Simulation summary

Compound & Symmetry & Case & Method & Remark & Magnetization M [μB/atom] & experimental value \\
\hline
rhombohedral TiV$_{3}$Te$_{8}$ (titanium vanadium telluride) & R$\bar{3}$m, no. 166 & spin-parallel state & HSE06+D3(BJ) & - & 0.34 & - \\
La3CeCu2O8 & Amm2, no. 38 & at 6 GPa & BEEF-vdW & - & 0.01 & - \\
MnMoCo6Ga4 & I4/mmm & - & r2SCAN meta-GGA & - & 0.73 & - \\
BaKNiF6 & P312 & - & GGA-PBEsol & - & 0.11 & - \\
tetragonal Sm$_{2}$CrMoO$_{8}$ (samarium chromium molybdenum oxide) & I$\bar{4}$m2, no. 119 & +4.5% [001] uniaxial strain, lateral dimensions fixed & r2SCAN meta-GGA & - & 1.00 & - \\
monoclinic MgMnMo$_{2}$O$_{8}$ (magnesium manganese molybdenum oxide) & P2, no. 3 & (010) in-plane biaxial strain of +1%, no out-of-plane cell relaxation & r2SCAN meta-GGA & - & 0.42 & - \\
tetragonal intermetallic ZrTa$_{2}$Fe$_{3}$ & P4/mmm, no. 123 & FM & r2SCAN meta-GGA & - & 0.37 & - \\
rutile VO$_{2}$ & P4$_{2}$/mnm, no. 136 & shear strain of +1.12% between the [110] and [001] directions & HSE12s & - & 0.33 & - \\
AgNi2VS4 & P-42m & +2% biaxial strain in the (001) plane, other dimensions held & HSE06 hybrid DFT & - & 0.25 & - \\
tetragonal GdRu$_{2}$Si$_{2}$ (gadolinium ruthenium silicide) & I4/mmm, no. 139 & - & PBEsol+U+SOC & - & 1.43 & saturation moment per atom 1.4 μB (ThCr2Si2-type tetragonal, forced ferromagnetic, single crystal, 5 K, magnetization) \\
Pd3Co & P63/mmc & -0.75% biaxial strain in the (0001) plane & mBEEF & - & 0.80 & unstrained Pd3Co (phase not stated): saturation moment per atom 0.84 μB \\
TaRuCoGa & F-43m & - & HISS & - & 0.25 & - \\
C6H14Cl4CoP2 & P21/c & - & rVV10 & - & 0.11 & - \\
tetragonal intermetallic RuNi$_{2}$Pt$_{2}$Pd & P4/mmm, no. 123 & - & PBEsol+SOC & - & 0.22 & - \\
tetragonal intermetallic HfFe$_{4}$Al$_{8}$ & I4/mmm, no. 139 & - & GGA-PBEsol & - & 0.36 & - \\
hexagonal intermetallic RuCo$_{5}$ & P$\bar{6}$2m, no. 189 & - & DFT-LDA & - & 1.06 & - \\
MnFeSn & Pnma & -3.6% biaxial strain in the (001) plane & vdW-DF-cx & - & 1.56 & - \\
tetragonal intermetallic TaCo$_{6}$Cu & P4/mmm, no. 123 & uniaxially strained by +1% along [001] & GGA-PBEsol & - & 0.91 & - \\
UIr2 & Fd-3m & - & PBEsol+D3(BJ) & - & 0.31 & - \\
H4MnO2Cl2 & C2/m & - & HSE06 hybrid DFT & not the ground state & 0.56 & - \\
cubic Mo$_{4}$MnGaSe$_{8}$ (molybdenum manganese gallium selenide) & F$\bar{4}$3m, no. 216 & biaxial ε$_{∥}$ = -3%, (111) plane & DFT-LDA & doubtful: the smearing may have much effect on the result & 0.28 & - \\
MnCuSn & I4mm & at 8 GPa & HSE06 hybrid DFT & - & 1.29 & - \\
cubic intermetallic Fe$_{5}$Al$_{3}$ & Im$\bar{3}$m, no. 229 & biaxial ε$_{∥}$ = -1%, (001) plane & HSE06 hybrid DFT & - & 1.60 & - \\
monoclinic MnPdSeS$_{3}$ & Cm, no. 8 & - & rev-vdW-DF2 & - & 0.43 & - \\
HfTiV2Se2Te6 & P1 & on the lattice of HfTiZr2Se2Te6 & r²SCAN+D3(BJ)-ATM & - & 0.23 & - \\
orthorhombic intermetallic Y$_{4}$Co$_{3}$Zn & Pmm2, no. 25 & biaxial ε$_{∥}$ = +1%, (010) plane & WC & - & 0.15 & - \\
CrFe3PtNi & Pm & - & LAK & doubtful & 0.96 & - \\
cubic NaAc$_{2}$FeO$_{6}$ (sodium actinium iron oxide) & Fm$\bar{3}$m, no. 225 & - & BEEF-vdW & not the ground state & 0.30 & - \\
cubic NiMgAs (nickel magnesium arsenide) & F$\bar{4}$3m, no. 216 & using the NiZnAs cell parameters & mBEEF & - & 0.00 & - \\
tetragonal intermetallic Fe$_{2}$CoPtNi$_{2}$ & P4mm, no. 99 & - & GGA-PBEsol & - & 1.43 & - \\
tetragonal intermetallic FePd$_{2}$Ni$_{5}$ & I4/mmm, no. 139 & external pressure of 1.5 GPa & BEEF-vdW & - & 0.82 & - \\
MnCuZn6 & P4/mmm & +2% biaxial strain in the (001) plane & PBEsol+SOC & - & 0.38 & - \\